Computed values

Zn2SSe (space group R3m), (11-20) surface, 3.9 Å film
functional: GGA-PBE
ionization energy: 5.9 eV

BeCdHgSe3 (space group P3m1, #156), (11-20) surface plane, slab thickness = 4.1 Å
functional: r²SCAN
ionization energy: 6.2 eV

tetragonal LiInO2, (1 0 0) surface plane, slab thickness = 6.5 Å
functional: HSE06@PBE
ionization energy: 6.6 eV

CdCl2 (space group R-3m, #166), 2D sheet, 1-layer slab
functional: LDA
ionization energy: 8.1 eV

SnSiO4 (space group I41/amd, #141), (1 1 0) surface plane, slab thickness = 11.6 Å
functional: GGA-PBE
ionization energy: 7.9 eV

GeSiO4 (space group Pc, #7), (0 1 0) surface plane, slab thickness = 21.4 Å
functional: GGA-PBE
ionization energy: 8.0 eV

Pb4S2SeTe (space group C2/m, #12), (1 0 0) surface plane, slab thickness = 14.1 Å
functional: PW91
ionization energy: 5.3 eV

WMo2S6 (space group Cm, #8), 2D sheet, 2L
functional: LDA
remark: doubtful
ionization energy: 5.7 eV

Zn2SO (space group P4/mmm, #123), (1 1 0) surface plane, slab thickness = 9.5 Å
functional: GGA-PBEsol
ionization energy: 5.5 eV

monoclinic HfO2 (space group P21/c), (010) surface, 5.2 Å film
functional: RPBE
ionization energy: 3.7 eV

WSSe (space group R3m, #160), 2D sheet, 3L
functional: LDA
remark: doubtful
ionization energy: 5.8 eV

orthorhombic perovskite SrZrO3 (space group Pnma, #62), (1 0 0) surface plane, slab thickness = 8.7 Å
functional: GGA-PBEsol
ionization energy: 5.9 eV

α-Bi, (0001) surface plane, slab thickness = 3.9 Å
functional: r²SCAN
ionization energy: 4.8 eV

KAsF6 (space group R-3), (11-20) surface, 3.7 Å film
functional: r²SCAN
ionization energy: 9.9 eV

rhombohedral GeSe (space group R3m, #160), 2D sheet, 1-layer slab
functional: HSE06
remark: doubtful
ionization energy: 6.6 eV
measured: GeSe (orthorhombic (GeS-type, Pnma)): ionisation energy 5.47 eV (photoemission)

Sb2Se2Te (space group R3m, #160), 2D sheet, 3L
functional: PBE+D3(BJ)
remark: doubtful
ionization energy: 5.4 eV

CaBiS2F, 2D sheet
functional: HSE06@PBE
ionization energy: 5.4 eV

SnSiGe2 (space group P3m1), (11-20) surface, 8.2 Å film, hydrogen-capped
functional: LDA
ionization energy: 4.8 eV

orthorhombic ZnGeN2 (space group Pna21, #33), (0 1 0) surface plane, slab thickness = 9.6 Å
functional: GGA-PBEsol
ionization energy: 6.0 eV

AlTaO4 (space group C2/m), (110) surface, 10.9 Å film
functional: HSE06@PBE
ionization energy: 8.2 eV

monoclinic Ga2O3, (1 0 0) surface plane, slab thickness = 6.0 Å
functional: optB88-vdW
ionization energy: 7.3 eV

ZrSe2 (space group Pca21, #29), (1 0 0) surface plane, slab thickness = 6.7 Å
functional: GGA-PBEsol
ionization energy: 4.1 eV
measured: ZrSe2 (P-3m1): ionisation energy 6.12 eV (single crystal, (001) face, photoemission)

Na2TaNbO6 (space group R-3, #148), (11-20) surface plane, slab thickness = 8.2 Å
functional: GGA-PBEsol
ionization energy: 6.5 eV

Ge2N2O (space group Imm2, #44), (1 1 0) surface plane, slab thickness = 11.8 Å
functional: HSE06@PBE
ionization energy: 7.7 eV

Ga2AlAs2Sb (space group P3m1, #156), (11-20) surface plane, slab thickness = 6.3 Å
functional: GGA-PBE
ionization energy: 5.0 eV

ZrNCl, 2D sheet
functional: GGA-PBE
ionization energy: 6.8 eV

In3PSb2 (space group Imm2, #44), (0 1 0) surface plane, slab thickness = 20.1 Å
functional: GGA-PBEsol
ionization energy: 4.6 eV

WMoSe3Te (space group Pmn21, #31), 2D sheet, 1-layer slab
functional: HSEsol
remark: doubtful
ionization energy: 5.7 eV

zinc-blende SnGe, (1 1 0) surface plane, 10.8-Å-thick slab passivated with hydrogen
functional: LDA+SOC
ionization energy: 4.5 eV

Bi3SbTe6 (space group Cm, #8), 2D sheet, 2L
functional: PBE+D3(BJ)
remark: doubtful
ionization energy: 4.9 eV

SnSi3 (space group Pmma, #51), (1 0 0) surface plane, 7.9-Å-thick slab passivated with hydrogen
functional: r²SCAN
ionization energy: 4.8 eV

Ga3Al2P4As (space group R3m, #160), (11-20) surface plane, slab thickness = 3.9 Å
functional: GGA-PBE
ionization energy: 5.7 eV